1. TiIrRhIn (No. 119): HSE06 (remark: without LO-TO splitting) highest-frequency Γ mode without LO–TO splitting 247 cm-1
2. SrBeSbH (No. 156): PBEsol (remark: without LO-TO splitting) highest-frequency Γ mode without LO–TO splitting 1464 cm-1
3. MgCdZn2S4 (No. 156): r²SCAN (remark: without LO-TO splitting) highest-frequency Γ mode without LO–TO splitting 383 cm-1
4. auricupride (AuCu3): EAM (force field) (remark: without LO-TO splitting) highest-frequency Γ mode without LO–TO splitting 223 cm-1
5. Ti4Pt3Cu (No. 47): r²SCAN (remark: without LO-TO splitting) highest-frequency Γ mode without LO–TO splitting 296 cm-1
6. 4H-Ge (No. 194), +2.4% biaxial strain in the (11-20) plane: r²SCAN (remark: without LO-TO splitting) highest-frequency Γ mode without LO–TO splitting 285 cm-1 [lab value: unstrained Ge (diamond, Fd-3m): highest zone-centre phonon 300.7 cm⁻¹ (single crystal, 298 K, Raman scattering)]
7. CaCdOS (P63mc): MACE-MPA-0+D3(BJ) (machine-learned potential) (remark: without LO-TO splitting) highest-frequency Γ mode without LO–TO splitting 551 cm-1
8. Cs3BO3 (P63/m): r²SCAN (remark: without LO-TO splitting) highest-frequency Γ mode without LO–TO splitting 1205 cm-1
9. La3LuS6 (No. 156): PBEsol (remark: without LO-TO splitting) highest-frequency Γ mode without LO–TO splitting 293 cm-1
10. Heusler MgPd2In, on the lattice of TiPd2In: PBEsol (remark: without LO-TO splitting) highest-frequency Γ mode without LO–TO splitting 259 cm-1
11. Sr3FeCu2O6 (No. 12), on the lattice of Ca3FeCu2O6: r²SCAN (remark: without LO-TO splitting) highest-frequency Γ mode without LO–TO splitting 598 cm-1
12. Ca2InIO6 (R3): LC-ωPBE (remark: without LO-TO splitting) highest-frequency Γ mode without LO–TO splitting 775 cm-1
13. MgAl2HfO6 (No. 146): PBEsol (remark: without LO-TO splitting) highest-frequency Γ mode without LO–TO splitting 699 cm-1
14. 1T-GeI2: rVV10 (remark: without LO-TO splitting) highest-frequency Γ mode without LO–TO splitting 162 cm-1
15. NbCo2Cu (Fm-3m), -1.5% biaxial strain in the (001) plane: PBEsol (remark: without LO-TO splitting) highest-frequency Γ mode without LO–TO splitting 255 cm-1
16. HfNbIr4Zn2 (No. 123): PBEsol (remark: without LO-TO splitting) highest-frequency Γ mode without LO–TO splitting 240 cm-1
17. CuAgZnIn (F-43m): PET-OMAD-S (machine-learned potential) (remark: without LO-TO splitting) highest-frequency Γ mode without LO–TO splitting 156 cm-1
18. ScPt2Al3 (No. 191), on the lattice of YPt2Al3: PBEsol (remark: without LO-TO splitting) highest-frequency Γ mode without LO–TO splitting 476 cm-1
19. HfAuGa (No. 216): PBEsol (remark: without LO-TO splitting) highest-frequency Γ mode without LO–TO splitting 176 cm-1
20. HP-clinoenstatite MgSiO3: optPBE-vdW (remark: without LO-TO splitting) highest-frequency Γ mode without LO–TO splitting 1029 cm-1 [lab value: MgSiO3 (R-3): highest zone-centre phonon 802 cm⁻¹ (powder, 293 K, Raman spectroscopy)]
21. Ca3BeN2O (No. 123), on the lattice of Sr3BeN2O: HSE06 (remark: without LO-TO splitting) highest-frequency Γ mode without LO–TO splitting 1104 cm-1
22. La2Ni3Ge (No. 187): HSE06 (remark: without LO-TO splitting) highest-frequency Γ mode without LO–TO splitting 229 cm-1
23. Cs2V2Br5Cl (No. 38): HSE06 (remark: not the ground state; without LO-TO splitting) highest-frequency Γ mode without LO–TO splitting 284 cm-1
24. LaRhF6 (No. 148), on the lattice of YRhF6: r²SCAN (remark: without LO-TO splitting) highest-frequency Γ mode without LO–TO splitting 577 cm-1